Computed values

PET-OMAD-S (machine-learned potential) predicts that InN<sub>2</sub>Sc (No. 156) has a volume per atom of 14.8 Å³ per atom.

In the lab, Co3Ta (α, Cu3Au type, Pm-3m) at ambient pressure shows a density of 12.25 g/cm³ (X-ray density, metastable phase, X-ray diffraction). In the lab, Co3Ta (R-3m) at ambient pressure shows a = 5.186, c = 18.87 Å (diffraction). DFT-PBEsol gives Co<sub>3</sub>Ta (No. 166) (under an applied pressure of 15 GPa) a lattice constant a of 5.006 Å, a lattice parameter c of 18.21 Å, a volumetric mass density of 13.53 g/cm³, an average nearest-neighbour interatomic distance of 2.420 Å, a minimum first-shell distance around Co of 2.365 Å and a maximum first-shell Co–neighbour separation r<sub>max</sub> of 2.641 Å.